DFT results

clinopyroxene MgGeO3 (C2/c), (001) surface, 10.2 Å film
functional: r²SCAN
remark: doubtful: it includes the strain energy of another functional's geometry
γ<sub>surf</sub>: 1.28 J m⁻²

Cu3Au-type VPt<sub>3</sub>, (111)-oriented surface, film 6.8 angstroms in thickness
functional: MEAM (force field)
γ<sub>surf</sub>: 2.08 J m⁻²

4H-lead diiodide, 2D form, number of layers: 3
functional: PBE+D3(BJ)
cleavage energy: 0.20 J m⁻²

trigonal ZrTiVN<sub>3</sub> (#156)
functional: PBEsol
ΔE<sub>f</sub>: -1.65 eV per atom

rhombohedral Ti<sub>4</sub>C<sub>3</sub>N (#166), (11-20)-oriented surface, film 6.0 angstroms in thickness
functional: PBEsol
electron work function: 3.59 eV

zuktamrurite (iron diphosphide), (010)-oriented surface, film 11.2 angstroms in thickness
functional: LAK
remark: doubtful
IP: 5.54 eV

chalcopyrite CuInSe2 (I-42d), Ti substituting for In, 25% Ti
functional: RPBE
total spin magnetic moment of the cell: 0.958 Bohr magnetons
largest on-site spin moment: 0.853 Bohr magnetons

chalcopyrite CdGeAs2 (I-42d)
functional: mBJ
computed largest gap near E<sub>F</sub>: 0.523 eV
computed energy of the lowest unoccupied state relative to the highest occupied state: 0.523 eV
experiment: band gap = 0.57 eV

triclinic SnCSi<sub>4</sub> (#1)
functional: PBEsol
ΔE<sub>f</sub>: 0.20 eV per atom

hafnium indium carbide MAX phase, substitutional Ag impurity at the In site, 1 out of 8
functional: rev-vdW-DF2
average DOS within approximately ±0.4 eV of the Fermi level: 0.347 states/eV per atom

monoclinic indium(II) telluride (InTe) (#12), (100)-oriented surface, film 11.5 angstroms in thickness
functional: HSEsol
computed energy gap: 0.00 eV
experiment: bulk InTe (tetragonal TlSe-type, I4/mcm): band gap = 0.4 eV (77 K, scanning tunnelling spectroscopy)

3R-gallium(II) selenide
functional: r²SCAN+D3(BJ)
average electron effective mass: 0.14 m_0
experiment: GaSe (phase not stated): electron mass = 0.5 m_e (in the basal plane)

rhombohedral MoSeTe (#160)
functional: HSE06@PBE
computed direct band gap: 1.787 eV

anatase-type ZrO2 (I41/amd), neutral Zr vacancy, 30-atom cell
functional: PBEsol
total spin magnetic moment of the cell: 4.001 Bohr magnetons
largest on-site spin moment: 0.529 Bohr magnetons

rhombohedral graphite (C) (R-3m), neutral H interstitial, under -0.75% of biaxial strain in the (0001) plane, 32-atom cell
functional: LDA
remark: doubtful
total spin magnetic moment of the cell: 0.401 Bohr magnetons
largest on-site spin moment: 0.018 Bohr magnetons

Sn3SSe2 (P-3m1), neutral S vacancy, 24-atom cell, from the pure elements
functional: rev-vdW-DF2
remark: doubtful: it includes the strain energy of another functional's geometry
defect formation enthalpy ΔH<sub>f</sub>: 2.13 eV

hexagonal tungsten disulphide (WS<sub>2</sub>) (#194), 2D form, number of layers: 3
functional: LDA
cleavage energy: 0.20 J m⁻²

trigonal magnesium tetrahydroaluminate (MgAl<sub>2</sub>H<sub>8</sub>) (#164), 2D form, 1L
functional: LDA
cleavage energy: 0.46 J m⁻²

rhombohedral Sc<sub>2</sub>AlInO<sub>6</sub> (#146)
functional: LAK
remark: doubtful: it includes the strain energy of another functional's geometry
E<sub>mix</sub> (ref. ScInO<sub>3</sub> and ScAlO<sub>3</sub>, both R32): -4.502 meV/atom

1T-titanium(IV) selenide
functional: PBE+D3(BJ)
cell volume per atom: 20.5 Å3/atom
experiment: volume = 21.60 Å³/atom (diffraction)

orthorhombic Ca<sub>3</sub>SnH<sub>2</sub> (#63)
functional: PBEsol
cell volume per atom: 21.3 Å3/atom
experiment: volume = 21.93 Å³/atom (296 K, diffraction)

cubic CaRuO3 (Pm-3m)
functional: PBE
average DOS within approximately ±0.4 eV of the Fermi level: 0.497 states/eV per atom
spin polarization near E<sub>F</sub>: -5.82 %
Γ-point frequency of the computational cell's topmost phonon branch: 738.4 cm^-1
largest on-site spin moment: 0.978 Bohr magnetons

chalcopyrite copper gallium selenide, (110)-oriented surface, film 7.9 angstroms in thickness
functional: PBEsol
CBM depth below vacuum: 4.02 eV
experiment: CuGaSe2 (I-42d): electron affinity = 4 eV

orthorhombic vanadium(III) oxide chloride (VOCl) (#59), 2D form, number of layers: 2
functional: r²SCAN
IP: 5.60 eV